[r2SCAN+rVV10] Ho2NiSb4 (P-4m2): formation energy = -0.8 eV/atom
[DFT-r2SCAN] inverse perovskite Ti3InN: formation energy = -1.0 eV/atom
[DFT-r2SCAN] RbC4O4N3H2 (P21/c): formation energy = -0.7 eV/atom
[DFT-r2SCAN] Lu8Y7FeO16(O2)8 (Cm): formation energy = -3.1 eV/atom
[DFT-HSE06] CaZrGeO5 (P-1): formation energy = -2.8 eV/atom
[DFT-r2SCAN] Zr2CuGeSi3 (Cmcm): formation energy = -0.6 eV/atom
[DFT-r2SCAN] In3AsS2 (Pmma): formation energy = -0.6 eV/atom
[DFT-r2SCAN] Ta2Ni3Ru3 (P-6m2): formation energy = -0.2 eV/atom
[DFT-r2SCAN] dithallium tritelluride (C2/c): formation energy = -0.2 eV/atom [measured: formation enthalpy -90.2 kJ/mol (at 298 K, by electromotive force measurements)]
[DFT-r2SCAN] MgFeGaO4 (Imma): formation energy = -2.2 eV/atom
[DFT-r2SCAN] FeSi15(CN2)8N16 (P1): formation energy = -0.7 eV/atom
[DFT-r2SCAN] Ba3US7 (Imm2): formation energy = -1.9 eV/atom
[r2SCAN+rVV10] cubic double perovskite Ba2CaMoO6: formation energy = -3.0 eV/atom
[DFT-r2SCAN] Mg2ZrIr3 (Cmmm): formation energy = -0.7 eV/atom
[DFT-r2SCAN] CuCd2GaTe4 (I-42m): formation energy = -0.4 eV/atom
[r2SCAN+D4] Nd2Te5 (Cmcm): formation energy = -1.3 eV/atom
[r2SCAN+rVV10] Cs2ThTe3 (C2/m): formation energy = -1.5 eV/atom
[r2SCAN+rVV10] Pt3In2 (P63/mmc): formation energy = -0.6 eV/atom
[DFT-HSE06] TlV3O8 (P21/m): formation energy = -2.2 eV/atom
[r2SCAN+D4] SbAsTe3 (Pnma): formation energy = 0.0 eV/atom
[DFT-r2SCAN] SrMg11Pt (C2/m): formation energy = -0.2 eV/atom
[DFT-r2SCAN] MoMnB2 (Amm2): formation energy = -0.5 eV/atom
[r2SCAN+U] Li6Mn2O7 (P-1): formation energy = -2.1 eV/atom
[DFT-r2SCAN] BaPdGe (P213): formation energy = -0.8 eV/atom